r2SCAN-L run on gamma-germanium(IV) nitride finished: volume = 10.0 Å³/atom
PBE run on alpha-manganese arsenide finished: formation energy = -0.21 eV/atom [observed: formation enthalpy = -56.91 kJ/mol (powder)]
MS2 run on zirconium trisulfide (No. 11) finished: volume = 21.9 Å³/atom
MS2 run on Heusler Ni2VSn (No. 225) finished: lattice constant a = 5.971 Å [observed: a = 6.04 Å (L2_1)]